Simulation summary

r2SCAN+rVV10 run on HfScNaO₄ in Pmc2₁ finished: formation energy = -3.48 eV per atom
r2SCAN+rVV10 run on LiGe2Te3 in Pnma finished: formation energy = -0.30 eV per atom
r²SCAN run on Nb₂CF₂ in P3̄m1 finished: formation energy = -1.88 eV per atom
r²SCAN run on Pd₁₃Fe₃ in Im3̄m finished: formation energy = -0.13 eV per atom
r2SCAN+U run on Ni₂₄Sr₂₃BaO₇₂ in Cm finished: formation energy = -1.87 eV per atom
r²SCAN run on Hf₃₆Cl in P3̄m1, no spin finished: formation energy = -0.03 eV per atom
r²SCAN run on MoCaO₄ in P4/nbm finished: formation energy = -2.71 eV per atom; vs experiment: MoCaO4 (I41/a): formation enthalpy -1546 kJ/mol (298 K, Kubaschewski's thermochemical tables)
r²SCAN run on Zr₅N₃ in C2/c finished: formation energy = -1.50 eV per atom